DFT (r2SCAN) predicts that Sr₂FeZnO₆ (Fm3̄m, No. 225) (at 6 GPa) has a calculated band gap of 0.00 eV.
hybrid DFT (HSE06) gives Cd₂Mg₈Se₃STe₆ (Pm, No. 6) a calculated band gap of 1.95 eV.
SOGGA gives FePt₃Zn₂ (P4/mmm, No. 123) a calculated band gap of 0.00 eV.
DFT (r2SCAN) predicts that Hf₃Zr₃PtSb₂ (P6̄2m, No. 189) (+2% (0001) biaxial strain, out-of-plane dimension fixed) has a mean nearest-neighbor separation of 2.890 Å, a min. Hf–1NN distance of 2.701 Å and a distance from hafnium to the furthest atom in its first coordination sphere of 2.701 Å.
MS-PBEl gives V₄Fe₇RhSi₄ (P4̄3m, No. 215) (in the Mn₄Fe₇RhSi₄ lattice) a DOS within ~0.4 eV of EF of 0.684 states/eV per atom, a spin polarization near the Fermi level of 74.49 % and a max. atomic spin moment ms of 0.870 μ_B.
DFT-PBEsol predicts that Ni2CoGaO6 (R3) (+3% biaxial strain in the (0001) plane) has a volume of 9.2 Å^3/atom.
r²SCAN-L gives KTaO3 (Pm-3m) (-1% biaxial strain in the (110) plane) a volume of 12.7 Å^3/atom. In experiments on unstrained KTaO3 (Pm-3m), the volume is 12.69 Å³/atom (298 K, diffraction).
hybrid DFT (HSE06) predicts that Cs₂UO₄ (Cmmm, No. 65) has a calculated min. direct gap of 4.026 eV.